Computed values

[DFT-r2SCAN] Hg4BeTe5 (I-4), +2.4% (001) biaxial strain: volume = 33.0 Å3/atom
[BEEF-vdW] Ni3Ti (Pmmn): formation energy = -0.42 eV atom⁻¹ [experiment: Ni3Ti (hexagonal, P63/mmc): formation enthalpy = -33.5 kcal/mol (298 K)]
[DFT-r2SCAN] CrP2 (P-6m2) (remark: doubtful: the gap is so narrow that the bands may be inverted): directionally averaged hole effective mass (harmonic mean) = 0.584 mₑ
[DFT-PBEsol] paratellurite (TeO2), +3% (001) biaxial strain: calculated smallest direct gap = 2.811 eV [experiment: unstrained TeO2 (alpha-TeO2 (paratellurite), P41212): smallest direct gap = 3.79 eV (powder, diffuse reflectance spectroscopy)]
[DFT-PBEsol] Ir7Y4Si6 (Im-3m): mean density of states in a window of roughly ±0.4 eV centred on E_F = 0.411 states/eV per atom, isotropic shear modulus μ (Hill approximation) = 110.3 GPa, Young's modulus (Voigt–Reuss–Hill average) = 274.9 GPa, elastic stiffness c11 = 303.2 GPa, elastic stiffness c12 = 119.7 GPa, elastic stiffness c44 = 124.7 GPa
[DFT-r2SCAN] Mo4V3 (I4/mmm), +1.5% (110) biaxial strain: ε_⊥ (normal to the (110) plane) = -1.598 %
[r²SCAN+rVV10] Sn4Ni3Pt2 (P3m1): mean density of states in a window of roughly ±0.2 eV centred on E_F = 0.430 states/eV per atom
[PET-OMat-S (machine-learned potential)] Al2Cu3RhNb2 (P3m1): frequency of the lowest Γ-point optical mode (negative values denote imaginary frequencies) = 101.5 cm^-1
[DFT-PBEsol] Al3CuRh4 (R-3m), under uniaxial strain of -0.5% in the [1-100] direction: volume = 12.9 Å3/atom
[DFT-r2SCAN] stannite ZnAg2GeS4: calculated band gap = 1.00 eV [experiment: band gap = 2.5 eV (tetragonal)]
[AM05] HfAlLaO5 (C2/c): electron band mass = 0.63 mₑ
[DFT-PBEsol] NbGdO4 (C2/c), +1% (001) biaxial strain: total magnetic moment per atom = 1.17 μB per atom
[DFT-r2SCAN] Ag2BaSiO3Se (Cmm2), +2% (100) biaxial strain: volume = 18.3 Å3/atom
[rMS-RPBEl] EuCu2Si2 (I4/mmm), at 8 GPa: total magnetic moment per atom = 1.34 μB per atom
[optB88-vdW] GaInCd2Ag2 (Pm), +3.6% (001) biaxial strain, out-of-plane dimension fixed: mean density of states in a window of roughly ±0.2 eV centred on E_F = 0.326 states/eV per atom
[DFT-HSE06] BiTe (Fm-3m), -1.5% biaxial strain in the (001) plane: mean density of states in a window of roughly ±0.2 eV centred on E_F = 0.712 states/eV per atom, mean Fermi velocity ⟨v_F⟩ = 12.89 10⁵ m/s